SevenNet-l3i5 (machine-learned potential) run on Ba2 Br3 H3 O3 Sr1 (space group R3), -1% [11-20] uniaxial strain finished: energy relative to the unstrained cell = 0.224 meV/atom, uniaxial stress, positive in tension = -0.320 GPa
HSE06 run on Sr3CuAg2As3 (space group R32), at 2 GPa finished: lowest optical phonon at the zone centre (negative if imaginary) = 69.76 cm⁻¹
HISS+SOC run on BaSrH3Br (space group C2/m) finished: theoretical band gap = 3.36 eV
TASK run on Ba3NF3 (space group Pm-3m) finished: electron effective mass = 0.54 m_e
r2SCAN run on Ba2 S6 Ti1 Zr1 (space group Fm-3m) (remark: doubtful: the gap is so narrow that the bands may be inverted) finished: electron effective mass = 0.24 m_e
PET-OMat-S (machine-learned potential) run on Rb2H2Te (space group C2/c) finished: formation energy = -0.63 eV/atom
HSE06 run on TaVSi4 (space group Cm) finished: theoretical band gap = 0.00 eV
PET-OMat-S (machine-learned potential) run on Mg4STe3 (space group P3m1) finished: bulk modulus = 37 GPa
HSE06 run on Au1 Rh2 Zr1 (space group P4/mmm) finished: elastic constant C13 = 164.1 GPa, elastic constant C33 = 319.7 GPa, elastic constant C44 = 122.8 GPa, Poisson's ratio (Hill average) = 0.301, longitudinal speed of sound in a polycrystal = 5.148 km/s, transverse speed of sound in a polycrystal = 2.744 km/s
SevenNet-l3i5 (machine-learned potential) run on Li2 Si1 Te3 (space group Cc) finished: bulk modulus = 21 GPa
PET-OMat-S (machine-learned potential) run on Ag1 In5 S4 Se4 (space group P-42m) finished: elastic constant C44 = 15.86 GPa, Poisson's ratio (Hill average) = 0.279, longitudinal speed of sound in a polycrystal = 3.066 km/s, transverse speed of sound in a polycrystal = 1.699 km/s, elastic Debye temperature = 184.2 K
r2SCAN run on Ba2PbSrO4 (space group P4/mmm) finished: hole mass (harmonic mean over directions) = 0.227 m_e, highest zone-centre vibration of the computed cell = 280.0 cm⁻¹
SevenNet-l3i5 (machine-learned potential) run on F3 O4 Sb1 Sn3 (space group R3) finished: bulk modulus = 12 GPa
r2SCAN run on Lu1 O6 Sc3 (space group P3m1) finished: theoretical band gap = 3.92 eV
r2SCAN+rVV10 run on Ca2Co3Au (space group R-3m) finished: volume = 16.9 Å³/atom
HSEsol run on Rh2PdAuNi4Ge4 (space group I4mm), +0.8% biaxial strain in the (001) plane finished: volume = 13.0 Å³/atom
PBEsol run on bcc vanadium finished: electron-phonon coupling constant λ = 1.579, electrons' mean free path at 300 K = 1.595 nm [experiment: electron–phonon coupling constant 0.82 (inversion of superconducting tunnelling spectra)]
r2SCAN+D3(BJ)-ATM run on Cl6 Cs2 In1 Li1 (space group P-3m1), -0.75% [1-100] uniaxial strain finished: theoretical smallest direct gap = 4.246 eV
TPSS run on hexagonal WC (space group P-6m2) finished: density of states within about 0.4 eV of the Fermi level = 0.161 states/eV per atom
PET-OMAD-S+D3(BJ) (machine-learned potential) run on copper aluminum diselenide (space group Pm), at a pressure of 0.5 GPa (remark: without LO-TO splitting) finished: highest zone-center phonon = 386 cm-1
GLLB-SC run on alumina (space group R3m), +3% (0001) biaxial strain finished: theoretical smallest direct gap = 6.762 eV [experiment: unstrained Al2O3 (α, R-3c): band gap 8.8 eV (direct)]
PBEsol run on Bi1 In1 O2 Sc1 (space group I4mm), +1.2% (001) biaxial strain finished: density of states within about 0.2 eV of the Fermi level = 0.228 states/eV per atom, energy relative to the unstrained cell = 2.962 meV/atom, mean in-plane stress, positive in tension = 2.172 GPa
r2SCAN run on Al3 Ir1 Ni1 Ru1 (space group P3m1) finished: resistivity times mean free path, ρλ (along c) = 15.12 10⁻¹⁶ Ω m²
PBEsol run on Ba3 Fe1 Nb2 O9 (space group P-3m1) finished: density of states within about 0.4 eV of the Fermi level = 0.179 states/eV per atom, spin polarisation near the Fermi level = -98.94 %, shear modulus (Hill average) = 80.73 GPa, Young's modulus (Hill average) = 206.5 GPa, elastic constant C11 = 268.8 GPa, elastic constant C12 = 101.8 GPa